Computed values

| Formula | Space group | expt. | Functional | QP energy gap at the vertex-corrected QSGW level [eV] | Lowest direct QP bandgap (QSGW incl. vertex correction) [eV] |
|---|---|---|---|---|---|
| orthorhombic Li$_{2}$O$_{7}$SrTa$_{2}$ | Cmcm | optical gap = 3.9 eV (roughly, at an unstated temperature, by diffuse reflectance, on a powder) | QSGW with the vertex | 5.38 | 5.38 |
| defect chalcopyrite Al$_{2}$CdTe$_{4}$ | I$\bar{4}$ | - | QSGW with the vertex | 3.04 | 3.04 |
| monoclinic AsIn$_{3}$Se$_{3}$ | Cm | - | QSGW with the vertex | 1.26 | 1.28 |
| cubic HgMg$_{3}$Te$_{4}$ | P$\bar{4}$3m | - | QSGW with the vertex | 2.52 | 2.52 |
| spinel ZnGa2O4 | Fd-3m | - | QSGW with the vertex | 5.94 | 6.16 |
| orthorhombic Bi$_{4}$CaO$_{9}$ | Cmc2$_{1}$ | - | QSGW with the vertex | 1.60 | 1.69 |
| Ag2ZnSnS4 | I-42m | - | QSGW with the vertex | 1.84 | 1.84 |
| tetragonal Ag$_{2}$BeSnTe$_{4}$ | I$\bar{4}$2m | - | QSGW with the vertex | 0.51 | 0.51 |
| monoclinic O$_{8}$SnTi$_{3}$ | P2 | - | QSGW with the vertex | 4.66 | 4.82 |
| In2SeS2 | I41md | - | QSGW with the vertex | 3.43 | 3.43 |
| tetragonal MgS$_{2}$Zn | P$\bar{4}$m2 | - | QSGW with the vertex | 4.66 | 4.66 |